Calculated properties

## TaRu4Ge3 (space group No. 139)
r2SCAN results
ρ_calc: 11.69 g/cm3
average nearest-neighbor distance ⟨dNN⟩: 2.637 angstrom
lattice constant a: 4.315 angstrom
length of lattice vector c: 12.26 angstrom
⟨dNN⟩ (Ta site, 8-fold coordination): 2.657 angstrom

## C6H8N2O3 (space group No. 15), at 3 GPa
rVV10 results
volume: 8 Å³ per atom
experiment: C6H8N2O3 (C2/c) at ambient pressure: volume = 9.15 Å³/atom (120 K, diffraction)

## Fe5Pd6Ge (space group Immm)
LDA (VWN) results
DOS within ~0.4 eV of EF: 0.865 states/eV per atom
spin polarisation of the electronic states near the Fermi level: -62.29 %
maximum local spin moment: 2.927 μB

## CaYSe2 (space group No. 166), +4.5% biaxial strain in the (0001) plane
vdW-DF2 results
calculated band gap: 0.0 eV

## MnRhCu6 (space group Fmmm)
MACE-MPA-0 (machine-learned potential) results
lowest optical phonon frequency at Γ (imaginary shown as negative): 101.5 cm-1

## c-Hf3N4, -3% biaxial strain in the (110) plane
PET-MAD-S 1.6 (machine-learned potential) results
volume: 11 Å³ per atom
experiment: unstrained Hf3N4 (I-43d): volume = 10.75 Å³/atom (diffraction)

## BaZnSb2 (space group No. 139)
PBEsol results
volume: 29 Å³ per atom

## GeSbS (space group No. 12)
rev-vdW-DF2 results
DOS within ~0.2 eV of EF: 0.192 states/eV per atom